Simulation summary

AM05 predicts that uranium diarsenide (P4/nmm) has a heat of formation of -0.60 eV atom⁻¹. As measured, UAs2 (P4/nmm) has a formation enthalpy of -251 kJ/mol (298 K).
r2SCAN meta-GGA gives CoS2 (Pa-3) a heat of formation of -0.46 eV atom⁻¹. Measurements on it find a formation enthalpy of -153 kJ/mol.
LAK gives C15 lanthanum dialuminide a heat of formation of -0.51 eV atom⁻¹. As measured, it has a formation enthalpy of -36 kcal/mol (298 K).
PBE+D3 predicts that zircon (ZrSiO4) has a heat of formation of -3.19 eV atom⁻¹. Experimentally, it has a formation enthalpy of -2033.4 kJ/mol, or -3.5125 eV/atom (zircon).
PBE+D3 predicts that B1 sodium bromide has a heat of formation of -1.63 eV atom⁻¹. In the lab, NaBr (Fm-3m) shows a formation enthalpy of -361 kJ/mol (cubic, 298 K).
r2SCAN meta-GGA predicts that cesium silver indium chloride double perovskite has a heat of formation of -1.69 eV atom⁻¹.
revTPSS gives orthorhombic copper cadmium germanium sulfide a heat of formation of -0.32 eV atom⁻¹.
GGA-PBE gives L12 FeNi3 (Pm-3m) a heat of formation of -0.09 eV atom⁻¹.
rev-vdW-DF2 gives chalcopyrite cadmium silicon phosphide a heat of formation of -0.21 eV atom⁻¹. Experiment gives CdSiP2 (I-42d) a formation enthalpy of -108.8 kJ/mol, or -0.2819 eV/atom.
optB86b-vdW predicts that UB4 (P4/mbm) has a heat of formation of -0.51 eV atom⁻¹. When it is measured, the formation enthalpy is -245.6 kJ/mol (298 K).
HSEsol predicts that hexagonal tantalum diboride has a heat of formation of -0.76 eV atom⁻¹. In experiments on TaB2 (P6/mmm), the formation enthalpy is -209.3 kJ/mol (hexagonal).
vdW-DF2 predicts that gamma-TiAl (P4/mmm) has a heat of formation of -0.41 eV atom⁻¹. Measurements on TiAl (P4/mmm) find a formation enthalpy of -72.7 kJ/mol.